DFT results

Calculations on CaHgSn [#186] with DFT-r2SCAN yield an energy of formation of -0.60 eV/atom.
Calculations on ordered Al0.25In0.75P [#64] with DFT-PBEsol yield a calculated band gap of 0.00 eV. Measurements on Al0.25In0.75P (alloy, P63mc) find a band gap of 2.05 eV (nanostructure, 300 K, cathodoluminescence).
With DFT-r2SCAN, we obtain for a neutral vacant Lu site in Cs2Lu2Bi2S [#139] (35 atoms per supercell, pure elements as reference) a defect formation energy of 3.02 eV.
With HSE06+D3(BJ), we obtain for PtPdSe3S [#8] a calculated band gap of 0.41 eV.
Calculations on CuAgBiO4 [#2] with DFT-HSE06 (remark: doubtful: it includes the strain energy of another functional's geometry) yield an energy of formation of -0.48 eV/atom.
With SevenNet-0 (machine-learned potential), we obtain for Ti incorporated on the Hf sublattice (site 2 of 3) in Hf6C5 [#166] (1 out of 18) (remark: doubtful: it relaxed to a cell whose proportions differ from the given one's by over 8%) a substitution energy of 0.30 eV.
With r²SCAN+SOC, we obtain for the (101) surface of Pd3Al [I4/mcm] (4.4 Å film) a density of states within about 0.2 eV of the Fermi level of 0.498 states/eV per atom.
Calculations on CaYRhPd [#216] with DFT-r2SCAN yield a lattice constant a of 6.890 Å.
Calculations on a neutral vacant W site (next to 6 Te) in ordered WS0.5Te1.5 [#31] (24 atoms per supercell, pure elements as reference) with r²SCAN+rVV10 yield a defect formation energy of 2.39 eV.
With DFT-PBEsol, we obtain for NiRhAgCu3 [#139] an energy of formation of 0.12 eV/atom.
Calculations on the (001) surface of Mg6Sn5Bi [Immm] (21.7 Å film) with r²SCAN+D3(BJ) yield a work function of 3.85 eV.
With DFT-r2SCAN, we obtain for the (001) surface of MoNi2 [Cmcm] (4.2 Å film) a density of states within about 0.2 eV of the Fermi level of 0.927 states/eV per atom.
Calculations on ordered Hg0.4Zn0.6Se0.6Te0.4 [#8] with vdW-DF2 yield a volume of 31.4 Å³/atom.
With DFT-HSE06, we obtain for a (11-20)-oriented surface of ordered Ca2AgIn0.5Ga0.5 [#166] (t_film = 10.4 Å) a work function of 3.20 eV.
Calculations on a neutral Pd-on-Rh antisite in ZrRhPdAl [#119] (32-atom supercell) with DFT-r2SCAN (remark: doubtful: the average over energy may be far from the value at the Fermi level itself, and can even change the other way) yield a density of states within about 0.4 eV of the Fermi level of 0.589 states/eV per atom.
With DFT-PBEsol, we obtain for IrPTe [#31] (remark: doubtful: the gap is so narrow that the bands may be inverted) a mean electron mass of 0.47 m_e.
With SevenNet-0 (machine-learned potential), we obtain for neutral H in an interstitial position in Au2AgCuIn2 [#115] (24 atoms per supercell, pure elements as reference) (remark: doubtful: it relaxed to a cell whose proportions differ from the given one's by over 8%) a defect formation energy of 0.59 eV.
With DFT-PBEsol, we obtain for Ru incorporated on the Ir sublattice in Ca2IrNiO6 [#12] (1 out of 4) (remark: doubtful) a substitution energy of -0.98 eV.
Calculations on a neutral vacant Si site (site 6 of 10) in Sn3GeSi10 [#8] (42 atoms per supercell, pure elements as reference) with r²SCAN+SOC (remark: doubtful: it includes the strain energy of another functional's geometry) yield a defect formation energy of 2.28 eV.
Calculations on Li substituting for Sn in L12 Pt3Sn [Pm-3m] (1 in 8) with r²SCAN+rVV10 (remark: doubtful: it includes the strain energy of another functional's geometry) yield a substitution energy of -0.06 eV.
With HSE12s, we obtain for a film with its surfaces parallel to the (001) planes of MgPd2As (roughly 8 angstroms thick, using the ordered phase's crystallographic axes, outermost magnesium atoms replaced by zinc) a calculated band gap of 0.00 eV.
With DFT-r2SCAN, we obtain for a (0001)-oriented surface of Rh2NiAl4 [#166] (t_film = 6.7 Å) a mean distance to the nearest neighbour of 2.455 Å, a distance between the film's outermost nuclei of 4.899 Å and a shortest distance between two atoms of 2.449 Å.
Calculations on Hf incorporated on the Gd sublattice (site 1 of 2) in cubic Gd2O3 (1 out of 16) with DFT-PBEsol yield a net spin moment of the cell of 104.1 μB and a largest spin moment on one atom of 6.828 μB.
Calculations on a (100)-oriented surface of BaZnTiSe4 [#125] (t_film = 12.2 Å) with DFT (LDA) (remark: doubtful: it includes the strain energy of another functional's geometry) yield a surface energy of 0.35 J/m2.
Calculations on Si incorporated on the Al sublattice in B20 PdAl (1 out of 16) with PET-MAD-S 1.6 (machine-learned potential) yield a substitution energy of 0.65 eV.
With DFT-r2SCAN, we obtain for a (101)-oriented surface of IrPtSn4 [#123] (t_film = 3.7 Å) a work function of 4.16 eV.
With optB88-vdW, we obtain for a neutral Ir-on-La antisite (4-fold site) in La3IrAu [Cmcm] (30-atom cell, from the pure elements) (remark: doubtful: it includes the strain energy of another functional's geometry) a defect formation energy of 2.83 eV.
Calculations on Cd3ZnTe4 [Cm] with DFT (LDA) (remark: doubtful: it includes the strain energy of another functional's geometry) yield an energy of formation of -0.35 eV/atom.
Calculations on Sc5CO5 [C2/m] with TM yield a density of states within about 0.4 eV of the Fermi level of 0.182 states/eV per atom.
With DFT-PBEsol, we obtain for a (11-20)-oriented surface of AuCuSn2 [#148] (t_film = 7.3 Å) (remark: doubtful) a density of states within about 0.2 eV of the Fermi level of 0.558 states/eV per atom.
With MS-PBEl, we obtain for SrAu2Ga [#194] a density of states within about 0.2 eV of the Fermi level of 0.447 states/eV per atom.
Calculations on the (11-20) surface of BaGeAs [P-6m2] (13.7 Å film) with DFT-HSE06 yield a work function of 3.29 eV.